Within PBE, ordered Ga0.4Al0.6Sb in Cm is found to have a shortest bond length from Sb to its first coordination sphere of 2.691 Å and a d_max from Sb to its first coordination shell of 2.700 Å.
Within PBEsol, MnP in P63/mmc (remark: not the ground state; doubtful: it relaxed to a cell whose proportions differ from the given one's by over 8%) is found to have a theoretical band gap of 0.00 eV. As measured, MnP (Pnma) has a band gap of 0 eV (a metal, no gap).
Within PBEsol, ordered Ga0.25Al0.75N in C2/m (biaxial ε_∥ = -1%, (001) plane) is found to have a theoretical minimum direct band gap of 2.843 eV. In experiments on Ga0.25Al0.75N (alloy, wurtzite, P63mc), the band gap is 5.25 eV (film, 300 K, deep-UV photoluminescence).
Within r²SCAN, SbAlPAs in P3m1 is found to have an atomic volume of 27.6 A^3/atom.
ordered Hf0.75Zr0.25O2 in P-42m was studied in SevenNet-l3i5 (machine-learned potential), where its total energy with respect to the Amm2-ordered phase equals -0.692 meV/atom.
BaZn2As2 in Pnma was studied in PET-OMAD-S+D3(BJ) (machine-learned potential), where its atomic volume equals 21.5 A^3/atom. Experimentally, it has a volume of 23.19 Å³/atom (diffraction).
Within PBEsol, Co4BC in I422 (in the ferromagnetic phase) is found to have a net magnetic moment μ of 0.62 μB/atom.
Within GLLB-SC, Sr2CaMoO6 in Fm-3m is found to have a m_e* of 1.24 m_0.
wurtzite zinc(II) oxide in P63mc (biaxial ε_∥ = +1.5%, (0001) plane) was studied in MS2, where its theoretical band gap equals 0.77 eV. Measurements on unstrained ZnO (wurtzite, P63mc) find a band gap of 3.2 eV.
Within revTPSS, SnCd5O6 in P31m is found to have a D(E) averaged from about 0.4 eV below to about 0.4 eV above E_F of 0.106 states/eV per atom.
Within LDA, strontium lanthanum gallate in I4mm (under uniaxial strain of +1% in the [110] direction) is found to have a m_e* of 0.66 m_0.
NiCdInZn in P4mm was studied in MACE-MPA-0 (machine-learned potential), where its elastic stiffness c44 equals 35.49 GPa and its Poisson's ratio (Voigt–Reuss–Hill average) equals 0.420.
Within PBE+U, K2In2V2O7 in P1 is found to have a net magnetic moment μ of 0.31 μB/atom.
Within PBEsol, HgZnSeTe in P2 (biaxial ε_∥ = -3%, (001) plane) is found to have an a of 7.105 Å, a b-axis lattice constant of 4.154 Å, a c of 9.895 Å, a density ρ of 8.060 g/cm3, a mean nearest-neighbor separation of 2.540 Å and a shortest bond length from Zn to its first coordination sphere of 2.400 Å.
Within PBE, Co2InSb in P21 is found to have an atomic volume of 16.7 A^3/atom.
MgLi2P in Pnma was studied in PBEsol, where its formation energy per atom equals -0.50 eV/atom.
L10 AuCu (biaxial ε_∥ = +2%, (001) plane) was studied in PBEsol, where its atomic volume equals 14.3 A^3/atom. When unstrained AuCu (P4/mmm) is measured, the volume is 14.39 Å³/atom (diffraction).
ScN in P-6m2 was studied in PBEsol, where its atomic volume equals 11.5 A^3/atom. Experimentally, ScN (Fm-3m) has a volume of 11.39 Å³/atom (diffraction).
sodium antimonate in Cmcm was studied in vdW-DF2, where its m_e* equals 0.48 m_0.
InGa3N4 in Pm (-1% uniaxial strain along [010]) was studied in PBE, where its d_max from Ga to its first coordination shell equals 2.018 Å and its avg. transverse strain ε_T equals 0.241 %.
titanium orthosilicate in I41md was studied in MACE-MPA-0+D3(BJ) (machine-learned potential), where its elastic stiffness c44 equals 163.5 GPa, its Poisson's ratio (Voigt–Reuss–Hill average) equals 0.266, its isotropic aggregate V_P equals 10.29 km/s, its polycrystalline transverse sound velocity equals 5.814 km/s and its Debye temperature Θ_D from the average sound velocity equals 920.4 K.
Pb2SSe in Pmm2 was studied in r²SCAN (remark: doubtful: it includes the strain energy of another functional's geometry), where its formation energy per atom equals -0.66 eV/atom.
GeOHCl in Pmm2 was studied in PBE, where its theoretical minimum direct band gap equals 1.691 eV.
Within MACE-MPA-0 (machine-learned potential), ordered Ti0.5Hf0.5C in P4/mmm is found to have a lowest ω_opt(Γ) (< 0 if imaginary) of 196.6 cm-1.